First-principles data

| formula | symmetry | system | method | remark | result | expt. |
|---|---|---|---|---|---|---|
| Si7Ge | P-43m | - | PBEsol | - | V/N 20.4 Å³/atom | - |
| K2La2SiC3O12 | Pm, #6 | - | PBEsol | doubtful | hole conductivity effective mass (directional harmonic mean) 2.401 m_e | - |
| ordered Zr0.5Ti0.5N | R-3m, #166 | - | PBEsol | - | DOS near EF (about ±0.2 eV) 0.385 states/eV per atom | - |
| Co7Ga6Ge2 | Fd-3m, #227 | - | PBE | - | maximum site-projected spin moment 0.160 μ_B | - |
| Y2GeSiO7 | C2/m, #12 | C2/m ordered phase, 0% dissimilar pairs | PBEsol | - | V/N 13.5 Å³/atom | - |
| ordered Ga0.5Al0.5N | P3m1, #156 | - | MS2 | - | V/N 11.1 Å³/atom | - |
| Co2PdMn | P21/m, #11 | - | optB88-vdW | doubtful: it includes the strain energy of another functional's geometry | E_form 0.13 eV per atom | - |
| ordered SrHf0.5Ti0.5O3 | Fm-3m, #225 | - | PBE | - | cell parameter a 8.076 Å; calculated density 6.275 g/cm^3; mean nearest-neighbour distance 2.157 Å; distance from oxygen to the closest atom in its first coordination shell 1.971 Å; longest center-to-vertex distance in the O coordination polyhedron 2.067 Å | - |
| InS | P63/mmc, #194 | - | HSE06 | - | calculated VBM–CBM gap 1.47 eV | InS (Pnnm): band gap = 1.9 eV (single crystal, 300 K, optical measurements) |
| MnCl2 | - | nanosheet | rVV10 | not the ground state | net magnetic moment μ 1.67 μ_B/atom | - |
| VMo3S8 | P-6m2, #187 | keeping the TaMo3S8 lattice | rev-vdW-DF2 | - | mean nearest-neighbour distance 2.406 Å; mean distance d_avg of the 6 nearest atoms from the V site 2.366 Å | - |
| RuCoVSi6 | I4mm, #107 | - | MACE-MPA-0 (machine-learned potential) | without LO-TO splitting | highest optical phonon frequency at Γ 390 cm^-1 | - |
| HfNI | - | nanosheet, biaxial strain ε∥ = -2% | optB88-vdW | - | ionization energy 5.00 eV | - |
| ordered HgSe0.5Te0.5 | R3m, #160 | - | B3LYP | doubtful: the k-mesh, or the interpolation on it, may be too coarse | calculated smallest direct gap 0.350 eV | - |
| Pb3ZrTi2O9 | Cmmm | - | PBEsol | - | E_form -2.44 eV per atom | - |
| NbW2MoSi8 | P2/m, #10 | - | PET-MAD-S 1.6 (machine-learned potential) | - | lowest zone-center optical phonon frequency (negative if imaginary) 136.6 cm^-1 | - |
| CsCl-type RuAl | - | -0.8% [001] uniaxial strain | PBE | - | V/N 13.6 Å³/atom | unstrained RuAl (Pm-3m): volume = 13.39 Å³/atom (diffraction) |
| PtNiSi2 | Pmc21, #26 | (001) biaxial strain, ε = -1.5% | RPBE | - | DOS at the Fermi level 0.234 states/eV per atom | - |
| ordered GeS0.5Se0.5 | - | nanosheet, biaxial strain ε∥ = +2.4% | PBE | - | ionization energy 5.02 eV | - |
| CoFeNi | P3m1, #156 | - | MACE-MPA-0 (machine-learned potential) | without LO-TO splitting | highest optical phonon frequency at Γ 222 cm^-1 | - |
| NbW2CN2 | P-6m2 | -2.4% uniaxial strain along [0001] | PET-OMAD-S (machine-learned potential) | - | V/N 10.2 Å³/atom | - |
| LaAlO3 | I4/mcm, #140 | - | PET-MAD-S 1.6 (machine-learned potential) | - | V/N 10.8 Å³/atom | LaAlO3 (Pm-3m): volume = 11.08 Å³/atom (diffraction) |
| CoNiCu | P3m1, #156 | - | vdW-DF2 | - | net magnetic moment μ 0.74 μ_B/atom | - |
| Pt3Cd3In2 | Pmm2 | - | PET-OMAD-S (machine-learned potential) | - | V/N 17.8 Å³/atom | - |
| ordered GaP0.25As0.5Sb0.25 | Pm, #6 | keeping the In4PAs2Sb lattice | PET-MAD-S 1.6 (machine-learned potential) | - | lowest zone-center optical phonon frequency (negative if imaginary) 69.33 cm^-1 | - |
| ordered PbSe0.5Te0.5 | R-3m, #166 | (0001) biaxial strain, ε = +1% | PBE | - | cell parameter a 4.555 Å; c lattice constant 21.87 Å; calculated density 7.870 g/cm^3; mean nearest-neighbour distance 3.168 Å; distance from selenium to the closest atom in its first coordination shell 3.135 Å; longest center-to-vertex distance in the Se coordination polyhedron 3.135 Å | - |
| ordered ZrGe0.5Si0.5O4 | Cmm2, #35 | - | SevenNet-l3i5 (machine-learned potential) | - | V/N 11.0 Å³/atom | - |
| WTi2VS8 | Cmm2, #35 | - | LDA | - | DOS near EF (about ±0.4 eV) 0.628 states/eV per atom | - |
| antiperovskite Sc3InB | - | pressurized to 3 GPa | PBEsol | - | DOS near EF (about ±0.2 eV) 1.094 states/eV per atom | - |
| Na2AgScF6 | Fm-3m | - | PBE | - | V/N 16.9 Å³/atom | - |
| Mn | Im-3m | - | LDA (VWN) | - | DOS near EF (about ±0.2 eV) 2.077 states/eV per atom; average vF 3.071 10⁵ m/s; spin polarization ratio near the Fermi energy 21.69 %; maximum site-projected spin moment 0.400 μ_B | Mn (γ): ordered moment = 2.3 μB (for Mn, antiferromagnetic state) |
| NiCl2 | - | sheet, -1.2% biaxial strain in its plane | r2SCAN | - | maximum site-projected spin moment 1.590 μ_B; E_strain 2.376 meV atom⁻¹; mean in-plane 2D stress (positive = tensile) -0.932 N/m | - |